Computed values

UNi4Pt (space group F-43m) | r2SCAN | highest magnetic moment on any atom 0.80 μ_B | saturation magnetisation μ_0M_s 0.02 T | abs(P(E_F)) 67 %
MoCoB2 (space group Pnma) | r2SCAN (remark: the magnetic order is undecided) | highest magnetic moment on any atom 0.45 μ_B | saturation magnetisation μ_0M_s 0.00 T | abs(P(E_F)) 0.00 % | ferromagnetic stabilization energy relative to the lowest competing magnetic order -3 meV per magnetic atom
CaGd4ON4 (space group I4/m) | r2SCAN | highest magnetic moment on any atom 6.91 μ_B | saturation magnetisation μ_0M_s 2.15 T | ferromagnetic stabilization energy relative to the lowest competing magnetic order 2 meV per magnetic atom
Fe5Ag4 (space group I4/mmm) | r2SCAN | highest magnetic moment on any atom 2.99 μ_B | saturation magnetisation μ_0M_s 1.29 T | abs(P(E_F)) 53 % | ferromagnetic stabilization energy relative to the lowest competing magnetic order 5 meV per magnetic atom
Sc4PtAl (space group F-43m) | r2SCAN | highest magnetic moment on any atom 0.21 μ_B | saturation magnetisation μ_0M_s 0.09 T | abs(P(E_F)) 15 % | ferromagnetic stabilization energy relative to the lowest competing magnetic order 10 meV per magnetic atom
Y2FeCrO6 (space group P21/c) | r2SCAN+U | highest magnetic moment on any atom 3.97 μ_B | saturation magnetisation μ_0M_s 0.21 T | ferromagnetic stabilization energy relative to the lowest competing magnetic order -42 meV per magnetic atom
vanadium diselenide (space group P-6m2) | r2SCAN+rVV10 (remark: the magnetic order is undecided) | highest magnetic moment on any atom 1.05 μ_B | saturation magnetisation μ_0M_s 0.00 T | ferromagnetic stabilization energy relative to the lowest competing magnetic order -2 meV per magnetic atom
Mn3Sn2 (space group Pnma) | r2SCAN (remark: the magnetic order is undecided) | highest magnetic moment on any atom 3.74 μ_B | saturation magnetisation μ_0M_s 1.34 T | abs(P(E_F)) 50 % | ferromagnetic stabilization energy relative to the lowest competing magnetic order 1 meV per magnetic atom [experimental value: ordered moment 2.3 μB (powder, for Mn, neutron diffraction at low temperature)]
SrNi2(PO4)2·2H2O (space group C2/m) | r2SCAN+U | highest magnetic moment on any atom 1.72 μ_B | saturation magnetisation μ_0M_s 0.00 T | ferromagnetic stabilization energy relative to the lowest competing magnetic order -1 meV per magnetic atom
BaCrF5 (space group P212121) | r2SCAN | highest magnetic moment on any atom 2.36 μ_B | saturation magnetisation μ_0M_s 0.00 T | ferromagnetic stabilization energy relative to the lowest competing magnetic order -2 meV per magnetic atom
Ca5Bi3 (space group P63/mcm) | r2SCAN+rVV10 (remark: the magnetic order is undecided) | highest magnetic moment on any atom 0.07 μ_B | saturation magnetisation μ_0M_s 0.04 T | abs(P(E_F)) 20 %
ScHf5Si4 (space group P4/m) | r2SCAN | highest magnetic moment on any atom 0.16 μ_B | saturation magnetisation μ_0M_s 0.05 T | abs(P(E_F)) 1 %
W17O47 (space group P2/m) | r2SCAN+U (remark: the magnetic order is undecided) | highest magnetic moment on any atom 0.62 μ_B | saturation magnetisation μ_0M_s 0.02 T | abs(P(E_F)) 7 % | ferromagnetic stabilization energy relative to the lowest competing magnetic order -5 meV per magnetic atom
BaCu(AsO4)F (space group P212121) | r2SCAN+U (remark: the magnetic order is undecided) | highest magnetic moment on any atom 0.75 μ_B | saturation magnetisation μ_0M_s 0.11 T | ferromagnetic stabilization energy relative to the lowest competing magnetic order 0.0 meV per magnetic atom
manganese(II) titanate (space group Pnma) | r2SCAN+U | highest magnetic moment on any atom 4.18 μ_B | saturation magnetisation μ_0M_s 0.00 T | ferromagnetic stabilization energy relative to the lowest competing magnetic order -19 meV per magnetic atom [experimental value: MnTiO3 (I, R-3): ordered moment 4.55 μB (for Mn, neutron diffraction)]
NbSiO4 (space group I41/amd) | r2SCAN | highest magnetic moment on any atom 0.54 μ_B | saturation magnetisation μ_0M_s 0.00 T | ferromagnetic stabilization energy relative to the lowest competing magnetic order -13 meV per magnetic atom
MnFeB3 (space group Cmcm) | r2SCAN | highest magnetic moment on any atom 2.59 μ_B | saturation magnetisation μ_0M_s 0.00 T | abs(P(E_F)) 0.00 % | ferromagnetic stabilization energy relative to the lowest competing magnetic order -77 meV per magnetic atom
Fe13Ga3 (space group Amm2) | r2SCAN | highest magnetic moment on any atom 2.79 μ_B | saturation magnetisation μ_0M_s 2.04 T | abs(P(E_F)) 42 % | ferromagnetic stabilization energy relative to the lowest competing magnetic order 115 meV per magnetic atom
YTaGe (space group P4/nmm) | PBEsol | highest magnetic moment on any atom 0.17 μ_B | saturation magnetisation μ_0M_s 0.10 T | abs(P(E_F)) 10 % | ferromagnetic stabilization energy relative to the lowest competing magnetic order 5 meV per magnetic atom
Zr3SnN (space group Pm-3m) | r2SCAN (remark: the magnetic order is undecided) | highest magnetic moment on any atom 0.23 μ_B | saturation magnetisation μ_0M_s 0.24 T | abs(P(E_F)) 53 % | ferromagnetic stabilization energy relative to the lowest competing magnetic order 6 meV per magnetic atom
Gd3InO6 (space group R-3) | r2SCAN | highest magnetic moment on any atom 6.84 μ_B | saturation magnetisation μ_0M_s 0.00 T | ferromagnetic stabilization energy relative to the lowest competing magnetic order -3 meV per magnetic atom
K2NiF4-type Sr2MnO4 | r2SCAN | highest magnetic moment on any atom 2.42 μ_B | saturation magnetisation μ_0M_s 0.00 T | ferromagnetic stabilization energy relative to the lowest competing magnetic order -68 meV per magnetic atom [experimental value: ordered moment 2.42 μB (K2NiF4 type, for Mn, along c, neutron diffraction)]
Ca8Mn3N8 (space group C2/m) | r2SCAN | highest magnetic moment on any atom 3.20 μ_B | saturation magnetisation μ_0M_s 0.04 T | abs(P(E_F)) 99 % | ferromagnetic stabilization energy relative to the lowest competing magnetic order -18 meV per magnetic atom
GdPt3Si (space group P4mm) | r2SCAN+rVV10 (remark: the magnetic order is undecided) | highest magnetic moment on any atom 7.04 μ_B | saturation magnetisation μ_0M_s 0.00 T | abs(P(E_F)) 0.00 % | ferromagnetic stabilization energy relative to the lowest competing magnetic order -2 meV per magnetic atom
TiCrIr2B2 (space group P-62m) | r2SCAN (remark: the magnetic order is undecided) | highest magnetic moment on any atom 1.92 μ_B | saturation magnetisation μ_0M_s 0.12 T | abs(P(E_F)) 21 % | ferromagnetic stabilization energy relative to the lowest competing magnetic order -85 meV per magnetic atom [experimental value: TiCrIr2B2 (phase not stated): saturation moment per atom 0.0083 μB (2 K, at 5 T)]
Sr2Nb5O9 (space group P4/mmm) | r2SCANh | highest magnetic moment on any atom 0.07 μ_B | saturation magnetisation μ_0M_s 0.01 T
CaVF5 (space group C2/c) | r2SCAN | highest magnetic moment on any atom 1.50 μ_B | saturation magnetisation μ_0M_s 0.00 T | ferromagnetic stabilization energy relative to the lowest competing magnetic order -4.2 meV per magnetic atom
CoAs2O6 (space group P-31m) | r2SCAN | highest magnetic moment on any atom 2.63 μ_B | saturation magnetisation μ_0M_s 0.00 T | ferromagnetic stabilization energy relative to the lowest competing magnetic order -12 meV per magnetic atom [experimental value: ordered moment 2.66 μB (for Co, low-temperature neutron powder diffraction)]
Sr2V3O9 (space group Cc) | r2SCAN+U | highest magnetic moment on any atom 0.71 μ_B | saturation magnetisation μ_0M_s 0.00 T | ferromagnetic stabilization energy relative to the lowest competing magnetic order -4 meV per magnetic atom
NaV3O7 (space group C2) | r2SCAN+U | highest magnetic moment on any atom 1.45 μ_B | saturation magnetisation μ_0M_s 0.17 T | ferromagnetic stabilization energy relative to the lowest competing magnetic order 4 meV per magnetic atom
Mg3Cr2Si3O12 garnet | r2SCAN | highest magnetic moment on any atom 2.42 μ_B | saturation magnetisation μ_0M_s 0.00 T | ferromagnetic stabilization energy relative to the lowest competing magnetic order -1 meV per magnetic atom
Fe4GaAl3 (space group Pmmm) | r2SCAN | highest magnetic moment on any atom 2.51 μ_B | saturation magnetisation μ_0M_s 0.00 T | abs(P(E_F)) 0.00 %